Calculations on Ge₃Si₄C₃ [No. 160] (under uniaxial strain of +1.5% in the [112̄0] direction) with GFN1-xTB (tight binding) yield an electronic DOS in a window of about ±0.2 eV centered on the Fermi energy of 0.095 states/eV per atom.
With DFT (r2SCAN), we obtain for Mn₂Pt₂Ni₃ [No. 65] a ρ of 11.85 g/cc, a mean distance to the closest neighbouring atom of 2.479 Å, a lattice parameter along the a axis of 3.860 Å, a cell length b of 18.28 Å, a cell parameter along the c axis of 2.686 Å and an average nearest-neighbor distance at the 11-coordinate Mn site of 2.726 Å.
Calculations on Bi₄P₂Se₃ [No. 164] with r2SCAN+D3(BJ) yield a mean atomic volume of 27.0 Å3/atom.
Calculations on Ca2FeBiO6 [C2/m] with hybrid DFT (HSE06) (remark: not the ground state) yield a max. atomic spin moment ms of 4.205 Bohr magnetons.
With MS-PBEl, we obtain for Au₅Ag₄Sn [No. 156] (remark: doubtful: it includes the strain energy of another functional's geometry) an enthalpy of formation of 0.06 eV atom⁻¹.
With BEEF-vdW, we obtain for Fe₂Ni₉Ge [No. 123] an enthalpy of formation of -0.14 eV atom⁻¹.
With PET-OMAD-S (machine-learned potential), we obtain for MoWPt₄Si₆ [No. 6] (biaxially strained by -3% in the (001) plane) a mean atomic volume of 14.1 Å3/atom.
Calculations on Ba2SrS3 [P-3m1] with DFT (LDA) yield an enthalpy of formation of -2.24 eV atom⁻¹.
With r2SCAN+D4, we obtain for In₂B₂NAs₃ [No. 38] (at 6 gigapascals) (remark: doubtful) an electronic DOS in a window of about ±0.2 eV centered on the Fermi energy of 0.406 states/eV per atom.
With SOGGA, we obtain for Nb₃V₂W₃ [No. 71] a calculated band gap of 0.00 eV.
With Stillinger-Weber (force field), we obtain for Cd2Zn2SeTe3 [Fmm2] (C2 order) a relative energy E_rel (reference: Fmm2 ordering) of 0.000 meV per atom.
With DFT (r2SCAN), we obtain for RhPdAs [No. 129] an electronic DOS in a window of about ±0.2 eV centered on the Fermi energy of 0.144 states/eV per atom, a Hill-averaged shear modulus GH of 40.16 GPa, an aggregate Young's modulus Y (VRH) of 111.5 GPa, a single-crystal elastic constant C11 of 222.7 GPa, a single-crystal elastic constant C12 of 132.1 GPa and a single-crystal elastic constant C13 of 123.7 GPa.
With MS0, we obtain for Li₂CdSn [No. 216] (fixed Li₂MgSn cell) an electronic DOS in a window of about ±0.2 eV centered on the Fermi energy of 0.109 states/eV per atom.
Calculations on NbW5Mo [Fmm2] (+2% biaxial strain in the (010) plane) with DFT (r2SCAN) yield a mean atomic volume of 16.5 Å3/atom.
With DFT (PBEsol), we obtain for Ga₃AlN₃P [No. 46] an enthalpy of formation of -0.51 eV atom⁻¹.
With hybrid DFT (HSE06), we obtain for WPt₇ [No. 225] an electronic DOS in a window of about ±0.2 eV centered on the Fermi energy of 1.010 states/eV per atom, a Hill-averaged shear modulus GH of 67.53 GPa, an aggregate Young's modulus Y (VRH) of 188.1 GPa, a single-crystal elastic constant C11 of 344.7 GPa, a single-crystal elastic constant C12 of 266.5 GPa and a single-crystal elastic constant C44 of 97.33 GPa.
Calculations on Pt5CuP [P4/mmm] (+1.5% biaxial strain in the (001) plane) with DFT (r2SCAN) yield a mean atomic volume of 15.1 Å3/atom.
With HSE06+D3(BJ), we obtain for C₄H₅BrClN₃ [No. 2] (at 1 gigapascals) a mean atomic volume of 11.2 Å3/atom. In experiments on C4H5BrClN3 (P-1) at ambient pressure, the volume is 11.97 Å³/atom (158 K, diffraction).
With TPSSh, we obtain for GaAl2As3 [P3m1] (+2.4% biaxial strain in the (0001) plane) a calculated minimum direct energy gap of 1.491 eV.
With PET-OMat-S (machine-learned potential), we obtain for Ge₃ZnS₃Se [No. 160] (remark: doubtful: it relaxed to a cell whose proportions differ from the given one's by over 8%; without LO-TO splitting) a highest phonon wavenumber at q = 0 (without LO–TO splitting) of 301 cm⁻¹.
Calculations on Rb₂NaBi [No. 194] with PET-MAD-S 1.6 (machine-learned potential) yield an enthalpy of formation of -0.52 eV atom⁻¹.
Calculations on NbCu₇ [No. 225] (fixed NbCo₇ cell) with DFT (PBEsol) yield a mean distance to the closest neighbouring atom of 2.509 Å and an average nearest-neighbor distance at the 12-coordinate Cu site of 2.509 Å.
Calculations on Hf₄Ag₃PdCu₄ [No. 65] with PET-MAD-S 1.6 (machine-learned potential) yield a compression modulus of 127 GPa.
With DFT (r2SCAN), we obtain for hexagonal delafossite YCuO₂ an E_onset (α = 10 μm⁻¹) of 3.142 eV, a R(589 nm) of 15.77 %, a real part of the complex refractive index at 589 nm of 2.317, a k at 589 nm of 0.000 and a real part of the complex refractive index at 193 nm of 2.076.
With revTPSS, we obtain for Hf5Al [P-62m] a mean atomic volume of 20.6 Å3/atom.
Calculations on C₁₀F₄N₄S₄ [No. 14] with rVV10 yield a mean atomic volume of 14.0 Å3/atom.
Calculations on UBi₂O₆ [No. 164] (biaxially strained by +1.5% in the (0001) plane) with DFT (r2SCAN) yield a strain along the (0001) plane normal of -1.517 %.
Calculations on Si₄AsN₃O₂ [No. 1] (P1 site ordering, fraction of unlike pairs = 54%) with GW (G0W0@HSE06) yield a calculated band gap of 5.32 eV.
Calculations on InGa₆N₄Sb₃ [No. 8] with DFT (r2SCAN) yield an electronic DOS in a window of about ±0.4 eV centered on the Fermi energy of 0.220 states/eV per atom.
Calculations on Ni2N [Pbcn] with OFR2 (remark: doubtful: it includes the strain energy of another functional's geometry) yield an enthalpy of formation of 0.08 eV atom⁻¹.
With GW (G0W0@PBEsol), we obtain for In2SeS [P-6m2] a calculated minimum direct energy gap of 1.147 eV.
Calculations on Au2SiS2Se [Imm2] with DFT (r2SCAN) (remark: doubtful: it relaxed to a cell whose proportions differ from the given one's by over 8%) yield an electronic DOS in a window of about ±0.2 eV centered on the Fermi energy of 0.031 states/eV per atom.